Experimentally, unstrained V2O3 (R-3c) has a volume of 9.88 Å³/atom (diffraction). DFT (PBEsol) gives corundum-type V₂O₃ (space group R3̄c) (-0.5% biaxial strain in the (11-20) plane) (remark: doubtful) a volume of 9 Å³/atom.